Simulation summary

tetragonal Pt3V2 [I4/mmm] by BEEF-vdW → formation energy -0.51 eV per atom
rhombohedral RhIr3CaSr [R-3m] by r²SCAN → formation energy -0.41 eV per atom
monoclinic TiCaBr5 [C2/c] by N12 → formation energy -1.39 eV per atom
tetragonal Al4NiCo5Ti2 [I4/mmm] by r²SCAN+rVV10 → formation energy -0.49 eV per atom
cubic Cu3V4YO12 [Im-3] by GGA-PBEsol (remark: doubtful) → formation energy -2.11 eV per atom
L12 Cu3Ag [Pm-3m] by optB86b-vdW → formation energy 0.08 eV per atom
Ni2In-type CaH2 [P63/mmc], started as P63/mmc by GGA-PBEsol → formation energy -0.58 eV per atom; vs measured: CaH2 (Pnma): formation enthalpy -192.5 kJ/mol (combustion or solution calorimetry)
rhombohedral LuCuTe2 [R-3m] by GGA-PBEsol → formation energy -0.63 eV per atom
D023 MnPd3 [I4/mmm] by r²SCAN (remark: not the ground state) → formation energy -0.37 eV per atom
RuPt4Ni3 [I4/mmm] by GGA-PBEsol → formation energy -0.03 eV per atom
Zr3SiN [Cmcm] by HSE → formation energy -1.30 eV per atom
Mg2Ge2PSb3 [C2] by r²SCAN → formation energy -0.18 eV per atom
tetragonal Zn4PdPt5 [P4/mmm] by revTPSS (remark: doubtful: it includes the strain energy of another functional's geometry) → formation energy -0.48 eV per atom
monoclinic Al8MoTi3 [Cm] by PET-OMat-S (machine-learned potential) → formation energy -0.37 eV per atom
tetragonal YBaSe2F [P4/mmm] by PET-MAD-S 1.6+D3(BJ) (machine-learned potential) → formation energy -2.92 eV per atom
Ba6AlSbAs [P-6] by r²SCAN-L (remark: doubtful: it includes the strain energy of another functional's geometry) → formation energy -0.72 eV per atom
CuBr2 [C2/m] by r²SCAN (remark: doubtful: it includes the strain energy of another functional's geometry) → formation energy -0.52 eV per atom; vs measured: formation enthalpy -138.5 kJ/mol (powder, 298.15 K, HCl solution calorimetry)
rhombohedral TaBaP2 [R-3m] by r²SCAN → formation energy -0.92 eV per atom
tetragonal Ga3Co4Nb [I4/mmm] by WC (remark: doubtful: it includes the strain energy of another functional's geometry) → formation energy -0.34 eV per atom
CaZnGa3 [I-4m2] by r²SCAN+SOC → formation energy -0.44 eV per atom
monoclinic BiSr5PO2 [Cm] by MACE-MPA-0 (machine-learned potential) → formation energy -1.74 eV per atom
monoclinic Pt2PdPTe [P21/m] by r²SCAN → formation energy -0.32 eV per atom
hexagonal NiTi6S2 [P-62m] by RPA@r²SCAN → formation energy -0.83 eV per atom
rhombohedral NbAu3SeTe3 [R3m] by MACE-MPA-0+D3(BJ) (machine-learned potential) → formation energy -0.19 eV per atom
TaV5C4 [P4/m] by HSE → formation energy -0.38 eV per atom
tetragonal Pd4LiSr2Sb3 [P-4m2] by r²SCAN → formation energy -0.87 eV per atom
cubic Pb2ScNbO6 [Fm-3m] by GGA-PBEsol → formation energy -2.36 eV per atom
monoclinic CoSc2SiGe [C2/m] by GGA-PBEsol → formation energy -0.91 eV per atom
hexagonal InAgGd [P-62m] by GGA-PBEsol → formation energy -0.48 eV per atom
TaSn2SSe5 [P3m1] by DFT-LDA (remark: doubtful: it includes the strain energy of another functional's geometry) → formation energy -0.49 eV per atom
triclinic CoCuCl3I [P1] by GGA-PBEsol → formation energy -0.49 eV per atom
tetragonal PbCl2F [I4/mmm] by PET-MAD-S 1.6 (machine-learned potential) → formation energy -1.40 eV per atom